Calculated properties

BaSrZr2O6 (Amm2) by PET-OMat-S (machine-learned potential) -> mean atomic volume 15 Å³/atom
GeBiSbSe4 (Cm) by rev-vdW-DF2 -> mean atomic volume 27 Å³/atom
Ti3Mo3C2N4 (P-3m1) by DFT (PBEsol) -> mean atomic volume 10 Å³/atom
TiMoGeSi3 (C2), -0.75% biaxial strain in the (001) plane by RPBE -> mean atomic volume 14 Å³/atom
Pb2ZrTiO6 (P4/mmm), started as Pmmm by DFT (PBE) -> mean atomic volume 14 Å³/atom
Pd2NiSn2 (I4_1/amd) by DFT (PBE) -> mean atomic volume 18 Å³/atom
CdZn2STe2 (Cm) by MACE-MPA-0 (machine-learned potential) -> mean atomic volume 28 Å³/atom
KCaCO3F (P-6m2) by DFT (PBE) -> mean atomic volume 15 Å³/atom; vs measured: volume 14.32 Å³/atom (293 K, diffraction)
MnFePd3Co3 (P2/m) by DFT (PBEsol) -> mean atomic volume 13 Å³/atom
Pb2CaMoO6 (Fm-3m) by DFT (PBEsol) -> mean atomic volume 14 Å³/atom
VCuI2F (P2/m) by DFT (PBEsol) -> mean atomic volume 22 Å³/atom
ordered SnS1.25Se0.75 (Cm), -2% biaxial strain in the (001) plane by PET-MAD-S 1.6 (machine-learned potential) -> mean atomic volume 24 Å³/atom